Calculated properties

Task: estimate the DFT (PBEsol) result for the (100) surface plane of tetragonal CdAgCsTe₂ [I4̄m2, no. 119] (6.8 Å film).
Answer: ionization energy 3.65 eV

Task: estimate the r2SCAN meta-GGA result for substitutional molybdenum on the titanium site (Mo(Ti)) in orthorhombic SnZn₅Ti₂ [Pbam, no. 55] (1 in 8).
Answer: density of states within about 0.4 eV of the Fermi level 0.365 states/eV per atom

In experiments on undoped ZnSnP2 (I-42d), the band gap is 1.68 eV.
Task: estimate the N12 result for substitutional bismuth on the phosphorus site (Bi(P)) in chalcopyrite zinc tin phosphide (12.5% Bi).
Answer: computed widest gap near the Fermi level 0.273 eV and computed gap between filled and empty levels 0.273 eV

Task: estimate the MACE-MPA-0 (machine-learned potential) result for tetragonal VTiC [I4̄2d, no. 122].
Answer: elastic constant C11 402.9 GPa, elastic constant C12 117.2 GPa, elastic constant C13 157.7 GPa, elastic constant C33 407.5 GPa and elastic constant C44 101.9 GPa

Q: What does LDA+SOC give for substitutional tin on the silicon site (Sn(Si)) (site 2 of 2) in trigonal TiWSi₂C₄ [P3m1, no. 156] (25% Sn)?
A: The density of states within about 0.4 eV of the Fermi level is 0.289 states/eV per atom.

Q: What does r2SCAN+rVV10 give for a neutral manganese-on-calcium antisite (Mn(Ca)) in a sheet of MnCa₂I₆ (36-atom cell)?
A: The electron affinity is 3.57 eV.

Q: What does HSE06 hybrid DFT give for Au substituting for Ag (5-fold site) in Ag6GeSO8 [I41/amd] (1 in 12)?
A: The computed gap between filled and empty levels is 1.169 eV.

Q: What does HSE06 hybrid DFT give for substitutional silver on the indium site (Ag(In)) in wolframite-type indium niobate (12.5% Ag)?
A: The lattice constant a is 4.827 Å, the lattice constant b is 5.758 Å, the lattice constant c is 5.181 Å and the change in volume per atom is -0.094 %.

Q: What does DFT (PBEsol) give for a neutral W-on-Mo antisite (site 2 of 3) in Ta2W2Mo3P7 [P3m1] (56-atom cell) (remark: doubtful)?
A: The density of states within about 0.4 eV of the Fermi level is 0.358 states/eV per atom.

Q: What does PBEsol+DMFT give for tetragonal AlZnFe₂ [P4/mmm, no. 123]?
A: The largest lasting moment of a d shell in the paramagnet is 1.811 μB and the largest instantaneous moment of a d shell is 2.285 μB.

Task: estimate the SevenNet-l3i5+D3(BJ) (machine-learned potential) result for an isolated sheet of rhombohedral InTe (indium monotelluride) [R3̄m, no. 166] (3 layers).
Answer: cleavage energy 0.27 J/m2

Task: estimate the PET-OMat-S (machine-learned potential) result for Co3Sn4 [R-3m].
Answer: bulk modulus 95 GPa

Task: estimate the rev-vdW-DF2 result for the (110) surface plane of tetragonal Ca₃BaSe₄ [P4/mmm, no. 123] (15.3 Å film).
Answer: electron affinity 2.53 eV

Q: What does DFT (PBEsol) give for the (001) surface of CaMn4Ge6 [I-42m] (8.7 Å film)?
A: The mean distance to the nearest neighbour is 2.437 Å, the distance between the film's outermost nuclei is 8.446 Å and the shortest distance between two atoms is 2.337 Å.

Task: estimate the HSE06 hybrid DFT result for a neutral Zr vacancy (site 3 of 3) in HfZr3Sb2As2 [P3m1] (32-atom cell, from the pure elements) (remark: doubtful: it includes the strain energy of another functional's geometry).
Answer: formation energy 3.07 eV

Q: What does HSE06 hybrid DFT give for the (112̄0) surface plane of hexagonal CdO (cadmium oxide) [P6₃/mmc, no. 194] (9.6 Å film)?
A: The mean distance to the nearest neighbour is 2.184 Å, the distance between the film's outermost nuclei is 7.700 Å and the shortest distance between two atoms is 2.153 Å.

Q: What does HSE06 hybrid DFT give for Cd3SSeTe [Cc]?
A: The volume is 29.7 Å³/atom.

Task: estimate the r2SCAN meta-GGA result for a neutral cadmium-site vacancy (V(Cd)) in orthorhombic CdPb₂S₃ [Immm, no. 71] (30-atom cell).
Answer: mean outward shift of the defect site's first shell of neighbours 0.214 Å and largest shift of a host atom 0.225 Å

Q: What does r2SCAN+SOC give for I substituting for Te (site 2 of 2) in Sc4GeTe3 [Cmmm] (1 in 12)?
A: The density of states within about 0.4 eV of the Fermi level is 0.516 states/eV per atom.

Task: estimate the MS0 result for monoclinic CuLa₄O₇ [C2/m, no. 12].
Answer: density of states within about 0.4 eV of the Fermi level 0.060 states/eV per atom

Q: What does HSE06 hybrid DFT give for substitutional zinc on the bismuth site (Zn(Bi)) (site 3 of 4) in triclinic Ta₂Bi₄O₁₁ [P1̄, no. 2] (1 in 8)?
A: The substitution energy is 1.19 eV.

Q: What does HSE06 hybrid DFT give for orthorhombic Ca₂CuO₃ (dicalcium cuprate) [Immm, no. 71]?
A: The density of states within about 0.2 eV of the Fermi level is 0.087 states/eV per atom.

Task: estimate the DFT (PBEsol) result for rhombohedral Al₂IrLa [R3m, no. 160].
Answer: density of states within about 0.4 eV of the Fermi level 0.676 states/eV per atom

Task: estimate the EV93 result for substitutional scandium on the lead site (Sc(Pb)) in orthorhombic K₂PbO₃ (potassium plumbate) [Cmc2₁, no. 36] (1 in 6).
Answer: net spin moment of the cell 1.003 μB and largest spin moment on one atom 0.563 μB